Computed values

P substituting for Se (site 1 of 4) in YSeF (P21/m) (6.25% P) was studied in DFT-r2SCAN, where its unit-cell edge length a equals 9.988 angstrom, its b equals 4.073 angstrom, its length of lattice vector c equals 13.07 angstrom, its ⟨d_NN⟩ (dopant site, 5-fold coordination) equals 2.962 angstrom and its lattice volume change on a per-atom basis equals 0.009 %.

Zr6CuSb2 (P-62m) was studied in DFT-r2SCAN, where its unit-cell edge length a equals 7.729 angstrom and its length of lattice vector c equals 3.765 angstrom.

Within DFT-r2SCAN, Cd substituting for Cu in SrPt2CuGa (I-4m2) (1 in 5) is found to have a unit-cell edge length a of 4.244 angstrom, a length of lattice vector c of 10.97 angstrom, a ⟨d_NN⟩ (dopant site, 4-fold coordination) of 2.662 angstrom and a lattice volume change on a per-atom basis of 1.985 %.

Iron incorporated on the cobalt sublattice (site 1 of 5) in Co4 Rh1 (P6̄m2) (x_Fe = 12.5%) was studied in DFT-PBEsol, where its unit-cell edge length a equals 2.540 angstrom, its length of lattice vector c equals 20.24 angstrom, its ⟨d_NN⟩ (dopant site, 12-fold coordination) equals 2.515 angstrom and its lattice volume change on a per-atom basis equals 0.755 %.

Within DFT-r2SCAN, Hf substituting for Cu in Cu2ZnSnS4 (I-42m) (1 in 10) is found to have a unit-cell edge length a of 5.465 angstrom, a length of lattice vector c of 11.02 angstrom, a ⟨d_NN⟩ (dopant site, 4-fold coordination) of 2.406 angstrom and a lattice volume change on a per-atom basis of 3.855 %.

Na substituting for W in WGe2 (I4/mmm) (1 in 9) was studied in DFT-r2SCAN, where its unit-cell edge length a equals 3.343 angstrom, its length of lattice vector c equals 8.267 angstrom, its ⟨d_NN⟩ (dopant site, 10-fold coordination) equals 2.788 angstrom and its lattice volume change on a per-atom basis equals 2.241 %.

InAl3N4 (Pm) was studied in DFT-r2SCAN, where its unit-cell edge length a equals 7.565 angstrom, its b equals 3.195 angstrom and its length of lattice vector c equals 7.654 angstrom.

Within DFT-r2SCAN, uranium borocarbide (Cmcm) is found to have a unit-cell edge length a of 3.621 angstrom, a b of 11.91 angstrom and a length of lattice vector c of 3.287 angstrom. Measurements on it find a = 3.593, b = 11.989, c = 3.347 Å (295 K, on the paper's own axes).

Silicon incorporated on the carbon sublattice in a sheet of CoC₄N₂H₄Cl₂ (1 in every 8 substituted) was studied in DFT-r2SCAN, where its unit-cell edge length a equals 3.590 angstrom, its b equals 6.876 angstrom, its out-of-plane distance between the outermost atoms equals 5.067 angstrom, its average distance from the impurity site to its closest neighbour equals 1.458 angstrom and its ΔA_atom/A_atom equals -0.439 %.

Ag4 Al3 (R3) was studied in DFT-r2SCAN, where its unit-cell edge length a equals 7.595 angstrom and its length of lattice vector c equals 6.894 angstrom.

Within DFT-r2SCAN, N substituting for O (site 8 of 8) in Ta3NbO10 (Cm) (5% N) is found to have a unit-cell edge length a of 7.675 angstrom, a b of 7.733 angstrom, a length of lattice vector c of 6.854 angstrom, a ⟨d_NN⟩ (dopant site, 2-fold coordination) of 1.950 angstrom and a lattice volume change on a per-atom basis of 0.606 %.

Within DFT-r2SCAN, copper incorporated on the silver sublattice in Ag2 Ga1 Ge1 Sr1 (I4mm) (1 in every 10 substituted) is found to have a unit-cell edge length a of 4.511 angstrom, a length of lattice vector c of 10.46 angstrom, a ⟨d_NN⟩ (dopant site, 4-fold coordination) of 2.499 angstrom and a lattice volume change on a per-atom basis of -1.366 %.